First-principles data

At the HSE06 hybrid DFT level, MgZrHg in P4/nmm shows a formation energy from the elements of -0.20 eV atom⁻¹.

At the PET-OMat-S (machine-learned potential) level, Ru₅CuAl₆ in Cmmm shows a formation energy from the elements of -0.62 eV atom⁻¹.

According to DFT (PBEsol), Zr₄HfSiN₂ in P6̄m2 has a formation energy from the elements of -1.14 eV atom⁻¹.

At the DFT (PBEsol) level, Ti₄C₃Sn in R3̄m shows a formation energy from the elements of -0.87 eV atom⁻¹.

At the r2SCAN meta-GGA level, Au2CdGeTe4 in I-42m shows a formation energy from the elements of -0.16 eV atom⁻¹.

At the r2SCAN+D3(BJ)-ATM level, La₂Rh₃Ag in R3̄m shows a formation energy from the elements of -0.57 eV atom⁻¹.

At the HSE06+D3(BJ) level, C4H6N6Se3 in C2/c (remark: doubtful: it includes the strain energy of another functional's geometry) shows a formation energy from the elements of 0.06 eV atom⁻¹.

At the PBEsol+D3(BJ) level, BaSrCa₂Sb₂O in I4mm (remark: doubtful: it includes the strain energy of another functional's geometry) shows a formation energy from the elements of -1.74 eV atom⁻¹.

According to PET-OMat-S (machine-learned potential), Li₂MnCl₄ in I4̄ has a formation energy from the elements of -1.68 eV atom⁻¹.

According to r2SCAN meta-GGA, Au₄Sn₃Sb in I4/mmm has a formation energy from the elements of -0.08 eV atom⁻¹.

According to vdW-DF-C09, Ti₅In in Cmmm (remark: doubtful: it includes the strain energy of another functional's geometry) has a formation energy from the elements of -0.09 eV atom⁻¹.

At the SCAN+rVV10 level, BiAs₂Te₃ in P3̄m1 shows a formation energy from the elements of -0.01 eV atom⁻¹.

According to DFT-LDA, C₁₀H₁₂N₄O₅Se in P1 (remark: doubtful: it includes the strain energy of another functional's geometry) has a formation energy from the elements of -0.52 eV atom⁻¹.

At the BEEF-vdW level, Y₄Sb₃Te in Pmm2 shows a formation energy from the elements of -1.16 eV atom⁻¹.

According to r2SCAN meta-GGA, In2BSbAs2 in Imm2 has a formation energy from the elements of 0.06 eV atom⁻¹.

At the MACE-MPA-0 (machine-learned potential) level, Zr₃Bi₂Sb in Cmcm shows a formation energy from the elements of -0.51 eV atom⁻¹.

At the DFT-LDA level, Cd3HgSe2Te2 in Amm2 (remark: doubtful: it includes the strain energy of another functional's geometry) shows a formation energy from the elements of -0.35 eV atom⁻¹.

At the PBEsol+D3 level, AgGaO₂ (silver gallium oxide) in P3m1 (remark: doubtful: it includes the strain energy of another functional's geometry) shows a formation energy from the elements of -1.29 eV atom⁻¹.

According to r2SCAN meta-GGA, VW₄C₃ in I4/mcm has a formation energy from the elements of 0.43 eV atom⁻¹.

At the SOGGA level, In₃GaNAs₃ in R3m (remark: doubtful: it includes the strain energy of another functional's geometry) shows a formation energy from the elements of 0.12 eV atom⁻¹.

Measurements on VAl3 (I4/mmm) find a formation enthalpy of -111 kJ/mol (at 298 K, by calorimetry). At the MACE-MPA-0 (machine-learned potential) level, D022 VAl3 in I4/mmm shows a formation energy from the elements of -0.27 eV atom⁻¹.

According to mBEEF, CuCo₂Sn₂ in Pmma (remark: doubtful: it includes the strain energy of another functional's geometry) has a formation energy from the elements of -0.08 eV atom⁻¹.

At the r2SCAN meta-GGA level, CdMnTe2 in Cm shows a formation energy from the elements of -0.58 eV atom⁻¹.

At the r2SCAN meta-GGA level, SrPdPb₃ in I4mm shows a formation energy from the elements of -0.47 eV atom⁻¹.

At the HSE06 hybrid DFT level, Ba₆Zn₂HgIn₃ in Immm shows a formation energy from the elements of -0.37 eV atom⁻¹.

According to DFT-LDA, TaMnPd2 in I4/mmm (remark: not the ground state) has a formation energy from the elements of -0.25 eV atom⁻¹.

According to PET-OMat-S (machine-learned potential), VCoFe₆Pt₂Ni₆ in Cm has a formation energy from the elements of -0.07 eV atom⁻¹.

According to DFT-LDA, Ag2BiSbO4 in C2 (remark: doubtful: it relaxed to a cell whose proportions differ from the given one's by over 8%) has a formation energy from the elements of -0.79 eV atom⁻¹.

At the DFT (PBEsol) level, RbIrAsO₆ in P312 (remark: doubtful) shows a formation energy from the elements of -1.17 eV atom⁻¹.

According to HSE06 hybrid DFT, GdSiO in R-3m (remark: doubtful: it includes the strain energy of another functional's geometry) has a formation energy from the elements of -2.22 eV atom⁻¹.

According to DFT-LDA, In₂SnO in P6₃/mmc (remark: doubtful: it includes the strain energy of another functional's geometry) has a formation energy from the elements of -0.61 eV atom⁻¹.

At the r2SCAN+rVV10+SOC level, Bi2Se3S in Cm (remark: doubtful: it includes the strain energy of another functional's geometry) shows a formation energy from the elements of -0.28 eV atom⁻¹.